HSE06+D3(BJ) predicts that the neutral point defect V_Ga (next to 1 Ga and 3 Se) in ordered GaSe0.5S0.5 (R-3m) (32-atom cell, from the pure elements) (remark: doubtful: it includes the strain energy of another functional's geometry) has an energy of formation of 3.20 eV.
r²SCAN+SOC gives Pd8Ta (I4/mmm) a theoretical energy band gap of 0.00 eV.
DFT-r2SCAN predicts that Ti2Zr2C3(010) surface (C2/m) (6.5 Å film) has a mean nearest-neighbour distance of 2.100 Å, a z_max − z_min of the slab's atomic positions of 4.738 Å and a smallest interatomic separation of 1.987 Å.
r²SCAN+SOC predicts that Au3Pd4Ta2(100) surface (C2/m) (8.4 Å film) has a vacuum work function of 4.11 eV.
DFT-HSE06 gives GaPt2Zr2(100) surface (C2/c) (13.3 Å film) (remark: doubtful: it includes the strain energy of another functional's geometry) a surface energy of 2.00 J/m2.
PET-OMat-S (machine-learned potential) gives the neutral point defect V_Nb in LaGe2NbO8 (I-4) (60-atom cell, from the pure elements) an energy of formation of 12.32 eV.
DFT-PBEsol gives a (100) thin film of NiPtFe (about 8 Å thick (on the ordered crystal's own axes), with Mn for the outermost Fe) a mean nearest-neighbour distance of 2.527 Å, a thickness between the outermost atoms of 6.409 Å and a distance from a substituted site to the nearest host atom in the film of 2.512 Å.
optB88-vdW gives ordered Hg0.6Zn0.4Te(100) surface (Imm2) (8.9 Å film) (remark: doubtful: it includes the strain energy of another functional's geometry) a surface energy of 0.27 J/m2.
DFT (LDA) predicts that C40 tantalum digermanide (P6_422) has a volume per atom of 15.5 A^3/atom. In experiments on TaGe2 (P6422), the volume is 15.79 Å³/atom (diffraction).
PET-OMat-S (machine-learned potential) gives BiPdCa(110) surface (F-43m) (4.7 Å film) a surface energy of 0.58 J/m2.
DFT-HSE06 gives the point defect In_Zn in Ga2Zn3Se6 (R3) (1 in 9) (remark: doubtful: it includes the strain energy of another functional's geometry) a substitutional energy of 1.81 eV.
DFT-PBEsol gives AlSiO3 (P-31m) an orientationally averaged effective hole mass (harmonic average) of 0.815 m_e, a shear modulus (VRH average) of 89.02 GPa, an E_Hill of 224.5 GPa, an elastic stiffness coefficient c11 of 358.0 GPa and an elastic stiffness coefficient c12 of 95.83 GPa.